{"formula": "ScAl4Sb4P", "sg": "I-4, no. 82", "xc": "GW (G0W0@r²SCAN)", "computed E_gap [eV]": 2.09}
{"formula": "Rb2InGaH4", "sg": "Amm2, no. 38", "xc": "optB88-vdW", "remark": "doubtful", "directionally averaged hole effective mass (harmonic mean) [m₀]": 0.253}
{"formula": "Rb2ZnH4", "sg": "I4/mmm", "xc": "DFT-PBEsol", "volume per atom [Å³ per atom]": 15.6}
{"formula": "ZnTl2SnP4", "sg": "I-42m, no. 121", "xc": "DFT-r2SCAN", "Γ-point frequency of the computational cell's topmost phonon branch [1/cm]": 330.3}
{"formula": "InGaAsSb", "sg": "P21/m, no. 11", "case": "on the lattice of InGaPSb", "xc": "DFT-HSE06", "remark": "without LO-TO splitting", "ω_max(Γ) [1/cm]": 234}
{"formula": "HfGaSb", "sg": "P4/nmm, no. 129", "xc": "WC", "density of states N(E) averaged over approximately EF ± 0.4 eV [states/eV per atom]": 0.717}
{"formula": "tungsten hemiboride (W2B)", "sg": "I4/mcm, no. 140", "case": "-0.75% biaxial strain in the (110) plane", "xc": "OFR2", "computed E_gap [eV]": 0.00, "experiment": "unstrained W2B (I4/mcm): band gap 0 eV (a metal, no gap)"}
{"formula": "Lu6SeS12", "sg": "R-3", "xc": "DFT-r2SCAN", "ΔEf [eV/atom]": -1.71}
{"formula": "Cu2AgAlS4", "sg": "I-42m, no. 121", "xc": "PET-OMAD-S (machine-learned potential)", "remark": "without LO-TO splitting", "ω_max(Γ) [1/cm]": 433}
{"formula": "TiPtAuCu", "sg": "I-4m2, no. 119", "xc": "PET-MAD-S 1.6 (machine-learned potential)", "bulk modulus B0 [GPa]": 171}
{"formula": "GeSiC", "sg": "Imm2, no. 44", "case": "+1.5% uniaxial strain along [100]", "xc": "WC", "density of states N(E) averaged over approximately EF ± 0.2 eV [states/eV per atom]": 0.072}
{"formula": "wurtzite GaP", "sg": "P63mc", "case": "+1.5% biaxial strain in the (10-10) plane", "xc": "DFT-PBEsol", "remark": "without LO-TO splitting", "ω_max(Γ) [1/cm]": 353, "experiment": "unstrained GaP (zinc blende, F-43m): highest zone-centre phonon 367.3 cm⁻¹ (300 K, Raman scattering)"}
{"formula": "titanium(IV) telluride (TiTe2)", "sg": "R-3m, no. 166", "xc": "rVV10", "lowest Γ-point phonon frequency excluding acoustic modes (imaginary reported as negative) [1/cm]": 91.28}
{"formula": "Ti6Nb3NiPd2", "sg": "Cmmm, no. 65", "case": "+1.12% shear strain between [100] and [001]", "xc": "DFT-r2SCAN", "remark": "without LO-TO splitting", "ω_max(Γ) [1/cm]": 265}
{"formula": "InGa3P3Sb", "sg": "P3m1", "case": "+1.6% biaxial strain in the (11-20) plane", "xc": "DFT-r2SCAN", "remark": "without LO-TO splitting", "ω_max(Γ) [1/cm]": 352}
{"formula": "lithium aluminum ditelluride (LiAlTe2)", "sg": "I4/mcm, no. 140", "xc": "evGW@r²SCAN", "computed E_gap [eV]": 2.27}
{"formula": "CsAcTeSe", "sg": "R3m, no. 160", "case": "+1% uniaxial strain along [11-20]", "xc": "HISS", "computed E_gap [eV]": 2.96}
{"formula": "TiNb2Si2C5", "sg": "R3m", "case": "on the lattice of HfNb2Si2C5", "xc": "DFT-PBEsol", "density of states N(E) averaged over approximately EF ± 0.2 eV [states/eV per atom]": 0.412}
{"formula": "Ca6SnSe2S6", "sg": "Fm-3m", "xc": "DFT-PBEsol", "lowest Γ-point phonon frequency excluding acoustic modes (imaginary reported as negative) [1/cm]": 86.60, "birefringence n∥ − n⊥ relative to the optic axis": 0.000}
{"formula": "Cu2HgBrCl2I", "sg": "P1, no. 1", "case": "+0.8% biaxial strain in the (001) plane", "xc": "DFT-r2SCAN", "energy relative to the unstrained structure [meV per atom]": 0.212, "mean biaxial stress (tension positive) [GPa]": 0.156}
{"formula": "AlB2PAs2", "sg": "Imm2, no. 44", "xc": "mBJ", "average electron effective mass [m₀]": 0.42}
{"formula": "InS", "sg": "Pnnm", "case": "-3.6% biaxial strain in the (100) plane, other dimensions held", "xc": "r²SCANh", "remark": "doubtful: the result may owe much to the strain of another method's geometry", "computed E_gap [eV]": 2.42, "experiment": "unstrained InS (orthorhombic, Pnnm): band gap 2.07 eV (4.2 K)"}
{"formula": "Ga4NAs2Sb", "sg": "I-4", "xc": "DFT-PBEsol", "remark": "without LO-TO splitting", "ω_max(Γ) [1/cm]": 507}
{"formula": "Cd2HgSTe2", "sg": "Imm2, no. 44", "xc": "DFT-r2SCAN", "computed E_gap [eV]": 0.48}
{"formula": "BaCuAlSi2", "sg": "I-4m2, no. 119", "case": "+0.8% uniaxial strain along [001]", "xc": "DFT-HSE06", "computed E_gap [eV]": 0.00}
{"formula": "Ba4Cu", "sg": "Pm-3m", "xc": "DFT-HSE06", "computed E_gap [eV]": 0.00}
{"formula": "Ta2W3Nb2", "sg": "R-3m", "xc": "DFT-r2SCAN", "300 K lattice-scattering resistivity in the basal plane [μΩ cm]": 9.199, "phonon-induced electrical resistivity in the c direction at 300 K [μΩ cm]": 9.536, "electron-phonon interaction constant lambda": 0.505, "electron mean free path at 300 K [nm]": 7.763}
{"formula": "AgAuSn2", "sg": "P4/mmm", "xc": "WC", "remark": "without LO-TO splitting", "ω_max(Γ) [1/cm]": 114}
{"formula": "CsRb2AgF4", "sg": "Imm2, no. 44", "xc": "DFT-r2SCAN", "static εr": 7.2}
{"formula": "potassium metaaluminate (KAlO2)", "sg": "Pna21, no. 33", "xc": "DFT-r2SCAN", "remark": "without LO-TO splitting", "ω_max(Γ) [1/cm]": 915}
{"formula": "Sc2AgSn", "sg": "Fm-3m, no. 225", "xc": "PET-OMat-S (machine-learned potential)", "bulk modulus B0 [GPa]": 75}
{"formula": "BaSrCdSb2", "sg": "Cmc21", "xc": "MACE-MPA-0 (machine-learned potential)", "G_VRH [GPa]": 17.56, "Young's modulus (Voigt–Reuss–Hill average) [GPa]": 43.97, "VRH Poisson's ratio": 0.252, "aggregate compressional wave velocity VP [km/s]": 3.132, "polycrystalline shear wave velocity [km/s]": 1.803, "ΘD (elastic) [K]": 181.0}